Compound, Symmetry, System, experiment, Method, Remark, Result
WMo2Se4Te2, Cm, "sheet, 2 layers", -, rev-vdW-DF2, doubtful, electron affinity 4.59 eV
Sr3NiAl3Ge2, "P31m, trigonal", "neutral Al self-interstitial (Al_{i}), simulation box of 27 atoms", -, HSE06, -, density of states within about 0.4 eV of the Fermi level 0.195 states/eV per atom
Nb2CrFe3, R-3m, "Cu substituting for Cr, 1 in 4", -, PBEsol, -, lattice constant a 4.781 Å; lattice constant c 11.53 Å; mean distance from the doped site to its 6 nearest neighbours 2.413 Å; change in volume per atom 0.867 %
Pb4SnS4Se, "Cm, monoclinic", -, -, PET-OMat-S (machine-learned potential), -, volume 27.2 Å³/atom
SrRhZn, "P4/nmm, tetragonal", "(100) slab, film thickness 4.5 Å", -, r²SCAN+rVV10+SOC, -, calculated band gap 0.00 eV
BaSrMg2Si2, "P4mm, tetragonal", "P-on-Si substitution (PSi) (site 2 of 2), 1 out of 16", -, r²SCAN, -, substitution energy -1.31 eV
monazite-type lanthanum vanadate, -, "Lu-on-La substitution (Lu_{La}), 1 out of 4", "undoped LaVO4 (monoclinic monazite, P21/c): band gap 3.4 eV (powder, 300 K, diffuse reflectance)", B1WC, -, calculated widest gap near the Fermi level 4.863 eV; calculated gap between filled and empty levels 4.863 eV
Ca2Zn4Ga3Al, "P-4m2, tetragonal", "Li-on-Zn substitution (LiZn) (site 2 of 3), 1 out of 16", -, PBEsol, -, substitution energy 0.19 eV
La5CuBi3, "P6_3/mcm, hexagonal", "Ag-on-Cu substitution (AgCu), 1 out of 4", -, BLYP, -, density of states within about 0.4 eV of the Fermi level 1.081 states/eV per atom
NdTeCl, "P4/nmm, tetragonal", "(001) slab, film thickness 8.0 Å", -, PBEsol, -, work function 5.61 eV
Ta2RuSi2, "C2/m, monoclinic", "neutral Si-site vacancy (VSi), simulation box of 30 atoms", -, HSE06, -, calculated gap between filled and empty levels 0.000 eV
Ba2LaTaO6, "R-3, rhombohedral", "Lu-on-Ta substitution (LuTa), 1 out of 4", -, r²SCAN, doubtful, substitution energy 4.42 eV
LaPdCuSn2, "P4/nmm, tetragonal", "(100) slab, film thickness 4.5 Å", -, HSE06, doubtful: it includes the strain energy of another functional's geometry, surface energy 1.02 J/m2
VHfTaO6, P42nm, -, -, HSE06, -, lattice constant a 4.727 Å; lattice constant c 9.308 Å; density 8.084 g/cm³; mean distance to the nearest neighbour 1.997 Å; shortest distance between two atoms 1.977 Å
cobalt, "R-3m, rhombohedral", "(0001) slab, film thickness 22.6 Å", -, r²SCAN, -, mean distance to the nearest neighbour 2.313 Å; distance between the film's outermost nuclei 21.52 Å; shortest distance between two atoms 2.239 Å
A15 Mo3Ge, Pm-3n, "W substituting for Mo, 16.7% W", -, HISS, -, density of states within about 0.4 eV of the Fermi level 0.368 states/eV per atom
Ag4TeSe5, I4/m, "Cl substituting for Se (next to 5 Ag and 1 Te), 1 in 15", -, PBEsol, -, density of states within about 0.4 eV of the Fermi level 0.416 states/eV per atom
LiGaAs2O7, "C2, monoclinic", "neutral Ga self-interstitial (Ga_{i}), 33 atoms per supercell, pure elements as reference", -, PBEsol, -, defect formation energy 1.41 eV
CoPd2, "Immm, orthorhombic", -, -, PET-OMat-S (machine-learned potential), -, shear modulus (Hill average) 66.37 GPa; Young's modulus (Hill average) 174.7 GPa; Poisson's ratio (Hill average) 0.316; longitudinal speed of sound in a polycrystal 4.799 km/s; transverse speed of sound in a polycrystal 2.488 km/s; elastic Debye temperature 343.8 K
ScPbIO6, "P312, trigonal", "neutral interstitial Cu (Cu_{i}), simulation box of 27 atoms", -, r²SCAN, -, largest shift of a host atom 0.540 Å
cubic perovskite strontium metasilicate, -, "H-on-O substitution (HO), 1 out of 24", -, LDA, doubtful: it includes the strain energy of another functional's geometry, substitution energy 6.15 eV
Cu2V2O7, Fdd2, -, "ordered moment 0.93 μB (for Cu, neutron diffraction)", PBEsol, not the ground state, largest spin moment on one atom 0.585 μB
LaZn4, Cmcm, "(110) surface, 15.9 Å film", -, r²SCAN, -, density of states within about 0.2 eV of the Fermi level 0.575 states/eV per atom
RbGeF2Cl, P21/m, "(010) surface, 15.0 Å film", -, r²SCAN-L, -, ionization energy 6.00 eV